Computed values

DFT (LDA) run on Heusler Ru2MnSi [Fm-3m] finished: spin magnetic moment μ_S on the manganese atom = 2.75 μ_B
CAM-B3LYP run on alpha-MgH2 [P42/mnm], geometry optimized with r2SCAN finished: computed electronic band gap = 8.08 eV
HSE06+D3 run on downeyite (SeO2) finished: ΔH_f = -0.66 eV atom⁻¹; vs measured: formation enthalpy = -225 kJ/mol, or -0.777 eV/atom (298 K)
RPBE run on orthorhombic MgTe2O5 [Pbcn] finished: high-frequency dielectric constant = 4.20
revPBE run on Mn7SiO12 [I41/acd] finished: mean atomic volume = 10.9 Å³/atom; vs measured: volume = 10.38 Å³/atom (diffraction)
r²SCANh run on GdPdBi [F-43m] (remark: in its own antiferromagnetic order) finished: total magnetic moment per atom = 0.00 μB per atom
vdW-DF2 run on cubic calcium boride (CaB6) [Pm-3m] finished: compression modulus = 147 GPa; vs measured: bulk modulus = 170 GPa (powder, synchrotron XRD in a diamond anvil cell at room temperature)
r²SCAN+D3 run on filled skutterudite EuOs4Sb12 finished: longitudinal sound speed = 4.38 km s⁻¹, transverse sound velocity v_t = 2.41 km s⁻¹, Debye temperature θ_D = 276 K; vs measured: Debye temperature = 304 K (filled skutterudite, single crystal, calorimetric, fitted together with an Einstein mode)
hybrid DFT (HSE06) run on BiPS4 [Ibca], on the r2SCAN+rVV10 structure finished: computed direct band gap = 2.29 eV
r²SCAN+D3 run on rock-salt LiCl [Fm-3m] finished: elastic stiffness constant C33 = 68.5 GPa, elastic stiffness constant C44 = 28.9 GPa, elastic stiffness constant C66 = 28.9 GPa; vs measured: C44 = 24.6 GPa (rock-salt, single crystal, 298 K)
hybrid DFT (HSE06) run on cubic cobalt sulfide (Co3S4) [Fd-3m] finished: computed direct band gap = 2.28 eV
SCAN run on monoclinic aluminum iodide (AlI3) [P21/c] finished: mean atomic volume = 44.0 Å³/atom; vs measured: volume = 41.17 Å³/atom (diffraction)
DFT (PBE) run on KAg2SbS4 [I-42m] finished: ΔH_f = -0.38 eV atom⁻¹
r²SCAN-L run on monoclinic AuTeI [P21/c] finished: mean atomic volume = 35.3 Å³/atom; vs measured: volume = 32.36 Å³/atom (diffraction)
rVV10 run on orthorhombic lutetium nickel carbide (LuNiC2) [Amm2] finished: ΔH_f = -0.28 eV atom⁻¹
revPBE+D3 run on C15 ScNi2 finished: ΔH_f = -0.56 eV atom⁻¹; vs measured: formation enthalpy = -129 kJ/mol (powder, direct synthesis calorimetry)
SCAN run on YSAG (Y3Sc2Al3O12) finished: lattice parameter a = 12.316 Å; vs measured: a = 12.271 Å (garnet)
B3LYP run on 2H-SnS2 [P-3m1], geometry optimized at the r²SCAN+rVV10 level (remark: it relaxed far from the starting structure) finished: computed electronic band gap = 2.66 eV; vs measured: band gap = 2.25 eV (2H polytype, hexagonal layered, single crystal, 300 K, FTIR optical absorption)
revTPSS run on cubic uranium silicide (USi3) [Pm-3m] finished: ΔH_f = -0.50 eV atom⁻¹; vs measured: formation enthalpy = -31.6 kcal/mol (298 K)
RPBE run on orthoferrite SmFeO3 [Pnma] finished: lattice parameter a = 5.745 Å, cell parameter along the b axis = 7.816 Å, unit-cell parameter c = 5.441 Å; vs measured: a = 5.592, b = 7.706, c = 5.398 Å (diffraction, on the paper's own axes)
RPBE run on cubic perovskite CsCaCl3 [Pm-3m] finished: computed direct band gap = 5.63 eV
vdW-DF3-opt2 run on orthorhombic Ba3GeS5 [Pnma] finished: mean atomic volume = 27.1 Å³/atom; vs measured: volume = 27.49 Å³/atom (296 K, diffraction)
vdW-DF3-opt2 run on α-BeCl2 [Ibam] finished: ΔH_f = -1.60 eV atom⁻¹; vs measured: formation enthalpy = -490.8 kJ/mol (orthorhombic, 298 K)
r²SCAN0 run on trippkeite (CuAs2O4) finished: isotropic shear modulus = 20.5 GPa, orientation-averaged Young's modulus = 52.3 GPa, aggregate Poisson's ratio = 0.277, elastic stiffness constant C11 = 38.9 GPa, elastic stiffness constant C12 = 30.4 GPa, elastic stiffness constant C13 = 18.8 GPa
SCAN run on trigonal cesium hafnium fluoride (Cs2HfF6) [P-3m1] finished: lattice parameter a = 6.341 Å, unit-cell parameter c = 4.956 Å; vs measured: a = 6.39, c = 5 Å (diffraction)
vdW-DF2 run on WB4 [P63/mmc] finished: isotropic shear modulus = 172 GPa, orientation-averaged Young's modulus = 426 GPa, aggregate Poisson's ratio = 0.235, elastic stiffness constant C11 = 506 GPa, elastic stiffness constant C12 = 102 GPa, elastic stiffness constant C13 = 92.4 GPa
vdW-DF-cx run on hexagonal close-packed Os finished: longitudinal sound speed = 5.95 km s⁻¹, transverse sound velocity v_t = 3.51 km s⁻¹, Debye temperature θ_D = 480 K; vs measured: longitudinal speed of sound = 5750 m/s (polycrystal, 293 K), transverse speed of sound = 3340 m/s (hcp), Debye temperature = 500 K (low-temperature value)
HSEsol run on rock-salt SrO [Fm-3m] finished: static dielectric constant ε_0 = 16.7; vs measured: static permittivity = 13.3 (273 K, at 2 MHz)
RPBE run on C14 GdRu2 finished: spin magnetic moment μ_S on the gadolinium atom = 7.00 μ_B, spin magnetic moment μ_S on the ruthenium atom = 0.20 μ_B
HSEsol run on KOs2O6 [Fd-3m] finished: spin magnetic moment μ_S on the osmium atom = 1.00 μ_B
optB88-vdW run on B1 CeS finished: elastic stiffness constant C33 = 226 GPa, elastic stiffness constant C44 = 29.1 GPa, elastic stiffness constant C66 = 29.1 GPa
HSE06+D3 run on hexagonal Na3Sb [P63/mmc] finished: mean atomic volume = 26.6 Å³/atom; vs measured: volume = 29.48 Å³/atom (diffraction)